Calculated properties

Crystal & Space group & Case & Theory & Remark & Highest phonon wavenumber at q = 0 (without LO–TO splitting) [cm^-1] & expt. \\
\hline
rock salt CdO & - & pressure: 8 GPa & PET-OMAD-S (machine-learned potential) & without LO-TO splitting & 305 & CdO (rocksalt, Fm-3m) at ambient pressure: highest zone-centre phonon 262 cm⁻¹ (infrared measurements) \\
fluorite-type LuH2 & Fm-3m & - & PET-OMAD-S (machine-learned potential) & without LO-TO splitting & 1192 & highest zone-centre phonon 1200 cm⁻¹ (powder, Raman spectroscopy) \\
ordered GaP0.5Sb0.5 & P3m1 & - & PET-OMAD-S (machine-learned potential) & without LO-TO splitting & 329 & - \\
NaHF2 & I4/mcm & - & PET-OMAD-S (machine-learned potential) & without LO-TO splitting & 1660 & NaHF2 (R-3m): highest zone-centre phonon 1500 cm⁻¹ (A2u, HF2 asymmetric stretch, broad band, vibrational and neutron spectroscopy) \\
anti-NiAs-type NbN & - & +1% (0001) biaxial strain & PBEsol & without LO-TO splitting & 652 & - \\
wurtzite BP & P63mc & at 16 GPa & LDA & without LO-TO splitting & 881 & BP (zinc blende, F-43m) at ambient pressure: highest zone-centre phonon 794 cm⁻¹ (300 K, Raman scattering) \\
HfWTiC (hafnium tungsten titanium carbide) & P-6m2 & - & PET-OMAD-S (machine-learned potential) & without LO-TO splitting & 648 & - \\
dolomite-type SrB2SnO6 & - & - & PBEsol & without LO-TO splitting & 1221 & - \\
AlB2-type ScB2 & - & +0.8% (10-10) biaxial strain & PBEsol & without LO-TO splitting & 770 & - \\
B1 BaSe & - & - & PBEsol & without LO-TO splitting & 107 & highest zone-centre phonon 100 cm⁻¹ (infrared reflection TO mode) \\
Pd2CuSb & P3m1 & - & r²SCAN & without LO-TO splitting & 221 & - \\
CaAl2Si2-type BaMg2As2 & P-3m1 & - & PBEsol & without LO-TO splitting & 266 & - \\
NaTl-type LiCd & Fd-3m & - & PET-OMAD-S (machine-learned potential) & without LO-TO splitting & 333 & - \\
intermetallic YGa2 & P6/mmm & -2.25% (11-20) biaxial strain & PBEsol & without LO-TO splitting & 287 & - \\
ScCuAs2 & P4/nmm & - & PET-OMAD-S (machine-learned potential) & without LO-TO splitting & 232 & - \\
CuAu-ordered InGaSb2 & P-4m2 & - & PET-OMAD-S (machine-learned potential) & without LO-TO splitting & 199 & - \\
Zr2P2S & P-3m1 & - & PBEsol & doubtful: it relaxed to a cell whose proportions differ from the given one's by over 8%; without LO-TO splitting & 333 & - \\
hexagonal MoP & - & +3% (10-10) biaxial strain & PBEsol & without LO-TO splitting & 385 & unstrained MoP (P-6m2): highest zone-centre phonon 409 cm⁻¹ (single crystal, Raman at room temperature) \\
InB2N2P & P3m1 & - & MACE-MPA-0 (machine-learned potential) & without LO-TO splitting & 1060 & - \\
B2 MgAg & Pm-3m & at 10 GPa & PBEsol & without LO-TO splitting & 254 & - \\
InN (indium nitride) & - & pressure: 1.5 GPa & PBEsol & without LO-TO splitting & 569 & InN (F-43m): highest zone-centre phonon 457 cm⁻¹ (film, Raman scattering) \\
intermetallic AgCuSn2 & P3m1 & - & SevenNet-0 (machine-learned potential) & without LO-TO splitting & 128 & - \\
ordered Mg0.5Zn0.5Se & P6_3mc & - & PET-OMAD-S+D3(BJ) (machine-learned potential) & without LO-TO splitting & 342 & - \\
ZnAl2O4 spinel & Fd-3m & - & PBEsol & without LO-TO splitting & 754 & highest zone-centre phonon 758 cm⁻¹ (single crystal, Raman) \\
C15 SrRh2 & - & - & PET-OMAD-S (machine-learned potential) & without LO-TO splitting & 234 & - \\
NaP3 (sodium phosphide) & R-3m & - & LDA & without LO-TO splitting & 717 & - \\
alpha-GeTe & - & - & PBEsol & without LO-TO splitting & 119 & highest zone-centre phonon 140 cm⁻¹ (rhombohedral, A1 mode, Raman) \\
intermetallic PtCuAl3 & P3m1 & - & PET-OMat-S (machine-learned potential) & without LO-TO splitting & 352 & - \\
B2 ZrRu & Pm-3m & -1.5% (001) biaxial strain & WC & without LO-TO splitting & 200 & - \\
hcp Ti & - & +0.8% (0001) biaxial strain & PET-MAD-S 1.6 (machine-learned potential) & without LO-TO splitting & 193 & - \\
antifluorite Li2O & - & applied [001]–[110] shear of +2.25% & PBEsol & without LO-TO splitting & 539 & unstrained Li2O (antifluorite, Fm-3m): highest zone-centre phonon 520 cm⁻¹ (powder, Raman spectroscopy) \\
PbSnS2 (lead tin sulfide) & R-3m & - & PBEsol & without LO-TO splitting & 227 & - \\